DFT results

1. Ag₅SbS₄ (C2/m, #12): PET-MAD-S 1.6 (machine-learned potential) formation energy -0.11 eV atom⁻¹
2. Sr₂CoZnO₂S₂ (P3m1, #156): r²SCAN formation energy -1.96 eV atom⁻¹
3. MgPbSSe (R3m, #160): vdW-DF-cx (remark: doubtful: it includes the strain energy of another functional's geometry) formation energy -0.99 eV atom⁻¹
4. antifluorite potassium hexachlororhenate(IV): MACE-MPA-0 (machine-learned potential) (remark: not the ground state) formation energy -1.41 eV atom⁻¹; vs measured: formation enthalpy = -1333 kJ/mol (solution thermochemistry)
5. FePt4PdSb (P4/mmm): N12 (remark: doubtful: it includes the strain energy of another functional's geometry) formation energy -0.22 eV atom⁻¹
6. Ti₂Nb₄Ni₉ (C2/m, #12): r²SCAN formation energy -0.17 eV atom⁻¹
7. MgCrCo2B4 (Pmmm): SevenNet-0 (machine-learned potential) formation energy -0.49 eV atom⁻¹
8. Y2CF2 (P-3m1): SevenNet-0 (machine-learned potential) formation energy -2.45 eV atom⁻¹
9. BaTi₂PbO₆ (P4/mmm, #123): LDA (remark: doubtful: it includes the strain energy of another functional's geometry) formation energy -3.18 eV atom⁻¹
10. La₂MoO₆ (I4̄2m, #121): rMS-RPBEl formation energy -2.78 eV atom⁻¹
11. AgGa (Pm3̄m, #221): rev-vdW-DF2 formation energy 0.06 eV atom⁻¹
12. RbSbF₄ (C2, #5): LDA (remark: doubtful: it includes the strain energy of another functional's geometry) formation energy -2.71 eV atom⁻¹
13. ZrScCu (P4/nmm, #129): r²SCAN formation energy -0.13 eV atom⁻¹
14. Hf₃Zr₂TiCu₆ (Cmm2, #35): r2SCAN+D3(BJ) (remark: doubtful: it includes the strain energy of another functional's geometry) formation energy -0.12 eV atom⁻¹
15. BeZn₂SSe₂ (Imm2, #44): HSE06 formation energy -0.90 eV atom⁻¹
16. VW3S3Se5 (P3m1): r2SCAN+D3(BJ) formation energy -0.79 eV atom⁻¹
17. TaMoRu₃Co₃ (P4̄m2, #115): rVV10 (remark: doubtful: it includes the strain energy of another functional's geometry) formation energy -0.08 eV atom⁻¹
18. Sc₅AlN₆ (P4/mmm, #123): PBEsol formation energy -1.91 eV atom⁻¹
19. Sr₆ZnAl (Cmmm, #65): HSE06 (remark: doubtful: it includes the strain energy of another functional's geometry) formation energy -0.07 eV atom⁻¹
20. C₁₀H₈As₃O₆Ta (C2, #5): r²SCAN (remark: doubtful: it includes the strain energy of another functional's geometry) formation energy -0.26 eV atom⁻¹
21. D022 VPt₃ (I4/mmm, #139): LDA formation energy -0.48 eV atom⁻¹; vs measured: formation enthalpy = -110 kJ/mol (direct synthesis calorimetry at 1473 K)
22. Ru₂Co₃Ag₃ (Pmm2, #25): HSE06 (remark: doubtful: it includes the strain energy of another functional's geometry) formation energy 0.33 eV atom⁻¹
23. Y2ZnSi (P4/mmm): TM (remark: doubtful: it includes the strain energy of another functional's geometry) formation energy -0.53 eV atom⁻¹
24. In₅AlN₄P₂ (P3m1, #156): PBEsol formation energy -0.08 eV atom⁻¹
25. PN₂F₅ (P1, #1): SCAN+rVV10 formation energy -2.09 eV atom⁻¹
26. La3O (P6322): HSE06 formation energy -1.36 eV atom⁻¹
27. TiSn3S5Te3 (P3m1): mBEEF (remark: doubtful: it includes the strain energy of another functional's geometry) formation energy -0.43 eV atom⁻¹
28. Ru₂NiAl₄ (R3̄m, #166): HSE06 formation energy -0.64 eV atom⁻¹
29. InGeP (Cm, #8): HSE06 (remark: doubtful: it includes the strain energy of another functional's geometry) formation energy 0.18 eV atom⁻¹
30. Ca₂MgHgSb₄ (I4̄m2, #119): MACE-MPA-0 (machine-learned potential) formation energy -0.54 eV atom⁻¹
31. MoNi₇ (P6̄m2, #187): PBEsol formation energy -0.02 eV atom⁻¹
32. Ti₃Si₅C₈ (P3m1, #156): HSE06 (remark: doubtful: it includes the strain energy of another functional's geometry) formation energy -0.20 eV atom⁻¹